Computed values

formula & symmetry & case & method & remark & theoretical E_gap [eV] & experiment \\
\hline
SiSe2 & Pa-3 & - & MS1 & - & 0.00 & SiSe2 (phase not stated): band gap = 2.4 eV \\
hexagonal MoP & - & (11-20) biaxial strain, ε = +3% & HSE06 & - & 0.00 & unstrained MoP (P-6m2): band gap = 0 eV (a metal, no gap) \\
MgZrO3 & Imma & - & HSE06 & - & 4.78 & - \\
SrCaPBr & R3m & lattice parameters set to SrCaAsBr values & WC & - & 1.66 & - \\
BeCd2SeTe2 & Imm2 & - & HSE06 & - & 1.79 & - \\
In3BP2Sb2 & Cm & - & rSCAN & - & 0.00 & - \\
SrCdCu4O6 & Pmm2 & +2.4% biaxial strain in the (001) plane & rMS-RPBEl & - & 0.00 & - \\
chalcopyrite ZnSnN2 & I-42d & (001) biaxial strain, ε = -0.5% & r2SCAN+D3(BJ) & - & 0.41 & - \\
Sn3Pb3S2Se4 & C2 & (010) biaxial strain, ε = -1% & TPSSh & doubtful: the run may have ended in a false, metastable or unconverged electronic or spin state & 0.23 & - \\
La2Pd2PBiO2 & P4mm & - & optB88-vdW & - & 0.00 & - \\
zinc-blende InSb & F-43m & - & HSE06 & - & 0.30 & band gap = 0.16 eV \\
AlB2 & P6/mmm & uniaxial strain ε = -0.5% along [0001] & HISS & - & 0.00 & - \\